CsTeSe₃ in #14 / HSE06 hybrid DFT / theoretical direct band gap: 1.63 eV
EuSbSiO₆ in #149 / r2SCAN meta-GGA / E_form: -2.5 eV/atom
CaAgBi in #62 / r2SCAN+rVV10 / G-modulus: 25 GPa / Young's modulus: 64.7 GPa
BeSiO₃ in #40 / HSE06 hybrid DFT / theoretical electronic band gap: 7.0 eV
Mn₂Sc₂O₇ in #227 / r2SCAN+U / E_form: -2.8 eV/atom
YBiV2O8 in I-4 / HSE06 hybrid DFT / theoretical electronic band gap: 3.7 eV; vs experimental value: Bi0.5Y0.5VO4 (alloy, I41/amd): band gap = 2.7 eV (diffuse reflectance onset)
Rb₂O in #129 / r2SCAN meta-GGA / net magnetization: 0.0 Bohr magnetons per atom
Ti2VB4C in P63/mmc / r2SCAN meta-GGA / E_form: -0.9 eV/atom